CuO(101) surface (space group P4_2/mmc), film thickness 7.7 Å by PBE+U -> calculated band-gap energy 0.00 eV
CrSi2(110) surface (space group I4/mmm), film thickness 8.6 Å by PBEsol (remark: doubtful) -> calculated band-gap energy 0.00 eV [measured: bulk CrSi2 (P6222): band gap = 0.36 eV (single crystal, indirect, optical)]
Hf2ZrS6 (space group C2/m), two-dimensional crystal, thickness 1 layer by HSE06@PBE -> calculated band-gap energy 2.10 eV
ScMgAlO4 (space group Imma) by B3LYP -> calculated band-gap energy 6.47 eV
Mn3Ir(0001) surface (space group P6_3/mmc), film thickness 8.1 Å by PBE (remark: doubtful) -> calculated band-gap energy 0.00 eV [measured: bulk Mn3Ir (L12 (AuCu3 type), Pm-3m): band gap = 0 eV (metallic, no gap)]
1T-TiTe2 (space group P-3m1), sheet, 2 layers by PBE+D3(BJ) -> calculated band-gap energy 0.00 eV [measured: bulk TiTe2 (P-3m1): band gap = 0 eV (metallic, no gap)]
GeTe, thin (11-20)-oriented layer, ca. 8 Å thick, outermost germanium exchanged for cadmium by HSE06 -> calculated band-gap energy 1.07 eV
Ba3NBi (space group P63/mmc) by HSE03 -> calculated band-gap energy 1.17 eV
ReRu (space group R-3m) by RPBE -> calculated band-gap energy 0.00 eV
M-type YTaO4 by PBEsol -> calculated band-gap energy 4.03 eV [measured: band gap = 5.0 eV (transmittance)]
SrMg2 Laves phase(10-10) surface, film thickness 11.2 Å by PBE -> calculated band-gap energy 0.00 eV
SiCO4, thin (010)-oriented layer, thickness ≈ 8 Å, indices referred to the ordered cell, Se substituted for the outermost O by PBE -> calculated band-gap energy 2.34 eV
ordered Sn0.125Ge0.25Si0.625 (space group Cm) by PBE0 -> calculated band-gap energy 1.63 eV
Zn2SO (space group P-4m2) by HSE06 -> calculated band-gap energy 1.77 eV [measured: ZnO0.5S0.5 (alloy): band gap = 2.6 eV (film)]
W2SSe3 (space group C2/m) by HSE06@PBE -> calculated band-gap energy 1.36 eV
FeSi-type CoSi(001) surface, film thickness 8.8 Å by LDA -> calculated band-gap energy 0.00 eV